Simulation summary

CoNiCu6 (R3m)
functional: PET-OMat-S (machine-learned potential)
frequency of the lowest Γ-point optical mode (negative values denote imaginary frequencies): 43.68 cm⁻¹

(101̄0)-oriented wurtzite lithium bromide surface, 7.2 Å thick film
functional: HSE06 hybrid DFT
computed min. direct gap: 6.117 eV
experimental value: bulk LiBr (NaCl structure, Fm-3m): band gap 7.95 eV

(001)-oriented orthorhombic strontium tin oxide surface (Pnma), 11.4 Å thick film
functional: DFT (PBEsol)
ionisation energy: 6.0 eV
experimental value: SrSnO3 (Pnma): ionisation energy 8.024 eV (film, 11 nm, in situ UPS)

HgSSe₂Zn₂ (I4̄m2)
functional: Stillinger-Weber (force field)
remark: without LO-TO splitting
highest-frequency Γ mode without LO–TO splitting: 427 cm⁻¹